r²SCAN run on PtPdTeO₆ [No. 149] finished: cell volume per atom = 11.9 Å³/atom
r²SCAN run on PdLi₂ [No. 194] finished: cell volume per atom = 13.8 Å³/atom; vs expt.: PdLi2 (P6/mmm): volume 14.09 Å³/atom (diffraction)
r²SCAN run on TlNb₃ [No. 223] finished: cell volume per atom = 18.9 Å³/atom; vs expt.: volume 18.58 Å³/atom (diffraction)
r²SCAN run on CdCsAs [No. 187] finished: cell volume per atom = 35.2 Å³/atom
r2SCAN+U+rVV10 run on rubidium tetrachloroferrate(III) [No. 11] finished: cell volume per atom = 28.8 Å³/atom; vs expt.: RbFeCl4 (Pnma): volume 31.08 Å³/atom (293 K, diffraction)
r²SCAN run on Be₂BF₇ [No. 44] finished: cell volume per atom = 15.9 Å³/atom
r²SCAN run on Be₄Co₃P [No. 166] finished: cell volume per atom = 8.7 Å³/atom
r2SCAN+rVV10 run on yttrium orthoferrite [No. 62] finished: cell volume per atom = 12.4 Å³/atom; vs expt.: volume 11.19 Å³/atom (diffraction)
r2SCAN+U+rVV10 run on Na2TiCl4 [Pbam] finished: cell volume per atom = 22.3 Å³/atom; vs expt.: volume 22.92 Å³/atom (diffraction)
r²SCAN run on Ir₂YB₂C [No. 139] finished: cell volume per atom = 12.5 Å³/atom
GGA-PBE run on potassium perchlorate [No. 63] finished: cell volume per atom = 18.7 Å³/atom; vs expt.: KClO4 (Pnma): volume 14.80 Å³/atom (120 K, diffraction)
r²SCAN run on UPa₂Ge [No. 123] finished: cell volume per atom = 21.8 Å³/atom
r²SCAN run on EuAu [Cmcm] finished: cell volume per atom = 27.2 Å³/atom
HSE run on Zn2NBr [Pna21] finished: cell volume per atom = 18.4 Å³/atom
r2SCAN+rVV10 run on CrTcI6 [P42/m] finished: cell volume per atom = 36.0 Å³/atom
r2SCAN+rVV10 run on TaKTe₃ [No. 36] finished: cell volume per atom = 33.1 Å³/atom; vs expt.: TaKTe3 (P21/c): volume 33.06 Å³/atom (293 K, diffraction)
r²SCAN run on Al₉Mg₃Y₂Ca₄ [No. 166], spin polarization neglected finished: cell volume per atom = 22.1 Å³/atom
r²SCAN run on Rh₂YGe₂ [No. 139] finished: cell volume per atom = 17.4 Å³/atom; vs expt.: volume 17.18 Å³/atom (diffraction)
r²SCAN run on KAg3Se2 [C2/m] finished: cell volume per atom = 24.2 Å³/atom; vs expt.: volume 23.98 Å³/atom (diffraction)
r²SCAN run on Cd₃Na₈S₇ [No. 44] finished: cell volume per atom = 25.1 Å³/atom
r²SCAN run on CrLiSe₂ [No. 62] finished: cell volume per atom = 18.1 Å³/atom
r²SCAN run on Mn₆NiCuO₁₂ [No. 1] finished: cell volume per atom = 9.7 Å³/atom
r²SCAN run on Cr₅KTe₈ [No. 12] finished: cell volume per atom = 27.6 Å³/atom
r²SCAN run on MnCaO₂ [No. 227] finished: cell volume per atom = 12.2 Å³/atom
r²SCAN run on NbCaSr₂N₃ [No. 63] finished: cell volume per atom = 19.1 Å³/atom
GGA-PBE run on FeScSbO6 [P42nm] finished: cell volume per atom = 11.1 Å³/atom
GGA-PBE run on BiYBa₂O₆ [No. 12] finished: cell volume per atom = 16.2 Å³/atom; vs expt.: BiYBa2O6 (Fm-3m): volume 15.73 Å³/atom (diffraction)
GGA-PBEsol run on MoSr₃O₆ [No. 148] finished: cell volume per atom = 15.6 Å³/atom
r2SCAN+rVV10 run on K₃BP₂ [No. 139] finished: cell volume per atom = 26.6 Å³/atom; vs expt.: K3BP2 (C2/c): volume 29.20 Å³/atom (diffraction)
GGA-PBE run on Ni₂PrGe₂ [No. 129] finished: cell volume per atom = 17.1 Å³/atom; vs expt.: Ni2PrGe2 (I4/mmm): volume 16.77 Å³/atom (diffraction)
r2SCAN+rVV10 run on HgBiO₂I [No. 62] finished: cell volume per atom = 23.6 Å³/atom
GGA-PBE run on ZrCu4In [F-43m] finished: cell volume per atom = 15.0 Å³/atom